Simulation summary

- CuAl2 [Cmmm]: DFT-PBEsol phonon-limited resistivity at 300 K 5.6 μΩ cm; vs experiment: CuAl2 (I4/mcm): resistivity 6 μΩ cm
- Sr2CuZnO4 [#123]: DFT-HSE06 theoretical band gap 0.00 eV
- In2B5N6P [#160]: r²SCAN+SOC volume 9.3 Å³/atom
- W2InGaO8 [#44], at 4.5 GPa: r²SCAN-L density of states within about 0.4 eV of the Fermi level 0.449 states/eV per atom
- fluorite-type PtSn2, -1% biaxial strain in the (111) plane: PET-OMAD-S (machine-learned potential) volume 22.3 Å³/atom; vs experiment: unstrained PtSn2 (Fm-3m): volume 22.25 Å³/atom (diffraction)
- Sc6NiPd2Zn3 [#65]: DFT-r2SCAN longitudinal speed of sound in a polycrystal 5.276 km/s, transverse speed of sound in a polycrystal 2.841 km/s, elastic Debye temperature 361.6 K
- Ca3ZnO4 [#139]: DFT-PBEsol theoretical smallest direct gap 2.900 eV
- Li2CdI4 [#111]: r²SCAN+D3(BJ)-ATM (remark: without LO-TO splitting) top optical phonon 311 cm-1
- Ag2In2SeS3 [#5], +1% biaxial strain in the (001) plane: SevenNet-l3i5 (machine-learned potential) energy relative to the unstrained cell 1.002 meV/atom, mean in-plane stress, positive in tension 0.611 GPa
- GeSi2 [Imma]: DFT-HSE06 theoretical band gap 1.05 eV
- ilmenite-type MgGeO3 [R-3], +3% biaxial strain in the (10-10) plane: ωB97X theoretical band gap 10.66 eV; vs experiment: unstrained MgGeO3 (Pbca): optical gap 5.68 eV (polycrystal, 295 K, diffuse reflectance)
- MoMn2Al [Fm-3m], -3% biaxial strain in the (001) plane: DFT-PBEsol volume 12.0 Å³/atom
- BaCa2Mg [Fm-3m]: PET-OMat-S (machine-learned potential) longitudinal speed of sound in a polycrystal 3.276 km/s, transverse speed of sound in a polycrystal 1.669 km/s, elastic Debye temperature 164.8 K
- B2NP [P-4m2]: GFN1-xTB (tight binding) hole mass (harmonic mean over directions) 0.402 m_e, shear modulus (Hill average) 190.8 GPa, Young's modulus (Hill average) 450.6 GPa, elastic constant C11 512.4 GPa, elastic constant C12 48.35 GPa
- BaClBr [#129]: DFT-PBEsol highest zone-centre vibration of the computed cell 166.4 cm⁻¹
- Zr4Pt3NiGe4 [#160]: DFT-PBEsol lowest optical phonon at the zone centre (negative if imaginary) 55.51 cm⁻¹, mean lattice thermal conductivity at 300 K 9.367 W/(m K), lattice thermal conductivity across the c axis at 300 K 10.59 W/(m K), mean lattice thermal conductivity at 300 K with a single isotope of each element 9.591 W/(m K)